anglesite (PbSO₄) | r2SCAN+rVV10 | calculated Eg: 4.7 eV
nickel zinc silicide Ni₄Zn₃Si [P4/mmm] | DFT (r2SCAN) | incompressibility: 174 GPa
Mg₂GeSiN₄ [Pmn2₁] | r2SCAN+rVV10 | density: 3.85 g/cm3 | energy above the lowest-energy combination of other phases: 54 meV atom⁻¹ | crystal binding energy relative to isolated atoms: 5.01 eV/atom
Rb₂GeSe₃ (110) [C2/m] | r2SCAN+rVV10 | specific surface energy: 0.2 J m⁻²
sodium lithium hafnium sulfide Na₃LiHf₂S₆ [C2/m], Sc_Hf | the study of a defect (r2SCAN, against HSE06's band edges) | formation energy of the defect with the Fermi level at mid-gap, under growth conditions that favour it: -0.03 eV
Fe4CoAl2 [R-3m], (0001) surface | DFT (r2SCAN) | specific surface energy: 2.1 J m⁻²
thorium zirconium nitride Th₂Zr₂N₃ [C2/m] | DFT (r2SCAN) | density: 9.54 g/cm3 | energy above the lowest-energy combination of other phases: 74 meV atom⁻¹ | crystal binding energy relative to isolated atoms: 6.91 eV/atom | N(EF): 0.42 per eV per atom
CrFe₄ intermetallic [Fmmm], (115) face | DFT (r2SCAN) | work function φ: 4.8 eV
FeSe2 [P1] | DFT (r2SCAN) | cell volume per atom: 24 A^3/atom [experimental value: FeSe2 (Pnnm): volume 16.52 Å³/atom (198 K, diffraction)]
SbAsSe₃ [Pnma] | DFT (r2SCAN) | density: 5.36 g/cm3 | energy above the lowest-energy combination of other phases: 23 meV atom⁻¹ | crystal binding energy relative to isolated atoms: 2.79 eV/atom
Bi₄Te₃Se₃ [R3m] | r2SCAN+rVV10 | incompressibility: 31 GPa
CuGa₂AsS₂ [I4̄m2] | DFT (r2SCAN) | cell volume per atom: 20 A^3/atom
silver sulfide Ag₂S₃ [Fdd2] | DFT (r2SCAN) | hydrogenic donor ionization energy ED: 142.3 meV | effective donor Bohr radius aD: 6.0 Å | static dielectric constant for point-charge screening: 8.6
scandium zirconium antimonide Sc₃Zr₂Sb₃ [P6₃/mcm] | DFT (r2SCAN) | crystal elongation from the Wulff construction: 1 | flatness of the Wulff polyhedron: 1 | area fraction of the dominant facet family in the Wulff shape: 48 % | weighted surface energy of the Wulff shape: 1.207 J m⁻² | formation energy of a 5-nanometer particle: -0.703 eV/atom | Wulff crystal sphericity: 0.94
CoRu₆In intermetallic [P4/mmm] | DFT (r2SCAN) | modulus of rigidity (G): 110 GPa | Young's modulus of elasticity: 286 GPa
scandium cobalt germanide ScCoGe [Pnma] | DFT (r2SCAN) | crystal elongation from the Wulff construction: 1.18 | flatness of the Wulff polyhedron: 1.07 | area fraction of the dominant facet family in the Wulff shape: 36 % | weighted surface energy of the Wulff shape: 1.627 J m⁻² | formation energy of a 5-nanometer particle: -0.484 eV/atom | Wulff crystal sphericity: 0.93